Simulation summary

crystal & symmetry & system & functional & cell volume per atom [Å³/atom] & measured \\
\hline
skutterudite CoP$_3$ & - & - & hybrid DFT (HSE06) & 14.0 & volume 14.33 Å³/atom (diffraction) \\
Cs$_4$LuSc$_3$O$_8$ & P6$_3$/mmc & - & DFT (r2SCAN) & 16.5 & - \\
BaHfN$_2$ & P6$_3$/mmc & - & DFT (r2SCAN) & 15.4 & - \\
Pb$_3$WO$_6$ & R3 & - & DFT (r2SCAN) & 15.9 & - \\
PbCdS$_2$ & R$\bar{3}$m & - & DFT (PBEsol) & 22.5 & - \\
K3BP2 & C2/c & - & DFT (r2SCAN) & 29.0 & volume 29.20 Å³/atom (diffraction) \\
Na$_2$Ca$_3$AuSb$_3$ & Imm2 & - & hybrid DFT (HSE06) & 31.9 & - \\
Na$_2$LiCoF$_6$ & R$\bar{3}$ & nonmagnetic calculation & r²SCAN+U & 10.6 & - \\
LiMgPdAl & R$\bar{3}$m & - & DFT (r2SCAN) & 15.2 & - \\
NbH & Fm$\bar{3}$m & - & DFT (r2SCAN) & 10.0 & - \\
YRhGeH & P4/nmm & - & DFT (r2SCAN) & 15.0 & - \\
Ag2PdO2 & Immm & - & hybrid DFT (HSE06) & 14.0 & volume 13.56 Å³/atom (diffraction) \\
Ta$_3$CAs & Cmcm & - & DFT (r2SCAN) & 14.7 & - \\
ThIrB$_4$ & I4/mmm & - & DFT (r2SCAN) & 11.4 & - \\
ZrI2 & R3m & - & r²SCAN+rVV10 & 30.9 & ZrI2 (P21/m): volume 31.61 Å³/atom (diffraction) \\
Cs$_2$PdBr$_4$ & P4/mmm & - & r²SCAN+rVV10 & 40.7 & - \\